DFT results

| Crystal | Space group | System | observed | Functional | Cell volume per atom [Å^3/atom] |
|---|---|---|---|---|---|
| Au3CuSn3 | No. 148 | - | - | SG4 | 20.1 |
| Ni3Ga | I4/mmm | - | - | OFR2 | 11.0 |
| AsBr2SbSr4 | No. 11 | - | - | r²SCAN | 35.3 |
| CoRhScSi2 | No. 5 | uniaxial [100] strain of -0.5% | - | PBEsol | 14.2 |
| C3In3Y | No. 194 | - | - | HSE06 | 16.2 |
| CdS3TeZn3 | No. 160 | - | - | PBEsol | 22.6 |
| Be2HgSe3TeZn | No. 8 | biaxial ε_∥ = +0.8%, (001) plane | - | PBEsol | 22.6 |
| 21R-CSi | - | at a pressure of 6 GPa | CSi (P3m1) at ambient pressure: volume = 10.34 Å³/atom (diffraction) | r²SCAN | 10.1 |